Simulation summary

r2SCAN+D3(BJ) predicts that GaB$_{5}$N$_{3}$P$_{3}$ (space group Amm2) has an electron effective mass m* of 0.22 m₀.

rVV10 predicts that dicesium selenide (space group P6$_{3}$/mmc) (at 1 GPa) has an electron effective mass m* of 0.28 m₀.

DFT-r2SCAN gives Hf$_{5}$NbC$_{6}$ (space group C2/m) ((001)-plane biaxial strain: +2.4%, cell clamped out of plane) an average nearest-neighbor distance of 2.323 Å, a shortest bond length from Hf to its first coordination sphere of 2.334 Å and a longest Hf–X distance (X = first-shell neighbor) of 2.369 Å.

revPBE gives rutile titanium(IV) oxide (space group P4$_{2}$/mnm) (biaxial ε$_{∥}$ = +1%, (001) plane) a theoretical lowest direct band-gap energy E$_{dir}$ of 1.902 eV. Measurements on unstrained TiO2 (rutile, P42/mnm) find a smallest direct gap of 3.2 eV.

WC predicts that SnWTe$_{4}$ (space group P2/m) has an electronic density of states near the Fermi level (within about 0.2 eV) of 0.541 states/eV per atom.

DFT-HSE06 predicts that LaYH$_{2}$O$_{4}$ (space group Pm) has a theoretical lowest direct band-gap energy E$_{dir}$ of 5.661 eV.

DFT-PBE gives KVO$_{2}$ (space group P4/mmm) a V/N of 13 Å³ per atom.

HSE06@PBE predicts that corundum-type diindium trioxide (space group R$\bar{3}$c) has a theoretical bandgap of 2.5 eV. Experiment gives In2O3 (R-3c) a band gap of 3.0 eV (corundum type, approximate).

DFT-r2SCAN predicts that cubic lanthanum sesquioxide has an electron effective mass m* of 0.69 m₀.

optB88-vdW gives ordered W$_{0.5}$Mo$_{0.5}$Se$_{2}$ (space group P$\bar{6}$m2) a heat of formation of -0.6 eV/atom.

PBE+U predicts that magnesium titanium trioxide (space group P4mm) (at 15 GPa) has a V/N of 11 Å³ per atom. In the lab, MgTiO3 (R-3) at ambient pressure shows a volume of 10.25 Å³/atom (diffraction).

DFT-HSE06 gives InAl$_{2}$P$_{3}$ (space group P3m1) (biaxial ε$_{∥}$ = -3.6%, (0001) plane) a theoretical lowest direct band-gap energy E$_{dir}$ of 2.549 eV.

PET-OMAD-S+D3(BJ) (machine-learned potential) predicts that ordered Mg$_{0.875}$Zn$_{0.125}$O (space group Cmmm) (uniaxial strain ε = -0.75% along [100]) has a strain energy of 0.519 meV/atom and an axial stress under uniaxial loading (tensile positive) of -2.440 GPa.

DFT-PBEsol gives Ru$_{3}$Si (space group Fm$\bar{3}$m) a V/N of 13 Å³ per atom.

PW91 gives SiGe (space group Pmma) (+2.4% biaxial strain in the (100) plane) a strain energy of 13.29 meV/atom and a direction-averaged in-plane stress σ$_{ip}$ (positive for tension) of 3.874 GPa.

optB88-vdW gives Zr$_{2}$NbCN$_{2}$ (space group Imm2) an electronic density of states near the Fermi level (within about 0.2 eV) of 0.342 states/eV per atom.

MACE-MPA-0 (machine-learned potential) predicts that LaBi$_{3}$O$_{8}$ (space group Cm) has an isotropic shear modulus μ (Hill approximation) of 35.90 GPa, an isotropic Young's modulus in the Voigt–Reuss–Hill (VRH) scheme of 93.65 GPa, a ν (Hill average) of 0.304, a v$_{L}$ (polycrystal) of 3.998 km/s, a transverse wave speed c$_{T}$ in a polycrystalline solid of 2.119 km/s and a Debye temperature from elastic constants of 283.0 K.

PET-OMat-S (machine-learned potential) predicts that HfTi$_{2}$CN$_{2}$ (space group P$\bar{3}$m1) has a bulk modulus B of 247 GPa.

DFT-PBEsol predicts that KYO2 (space group R-3m) has a heat of formation of -2.8 eV/atom.

PBE+D3 predicts that dicalcium nitride hydride (space group P$\bar{3}$m1) has a theoretical bandgap of 1.7 eV.

DFT-PBE predicts that FeCoPt$_{3}$Ni$_{3}$ (space group Pmm2) has a heat of formation of -0.1 eV/atom.

DFT-PBEsol predicts that orthorhombic indium(II) sulfide (space group Pnnm) has a V/N of 23 Å³ per atom. When it is measured, the volume is 23.29 Å³/atom (diffraction).

DFT-PBEsol gives LaZn$_{2}$ (space group Imma) (biaxial ε$_{∥}$ = +0.8%, (001) plane) an electronic density of states near the Fermi level (within about 0.2 eV) of 0.786 states/eV per atom, a strain energy of 0.600 meV/atom and a direction-averaged in-plane stress σ$_{ip}$ (positive for tension) of 0.679 GPa.

revPBE gives zircon-type calcium chromate(VI) (biaxial ε$_{∥}$ = +1.5%, (001) plane) (remark: doubtful) a hole conductivity effective mass (directional harmonic mean) of 5.715 m₀.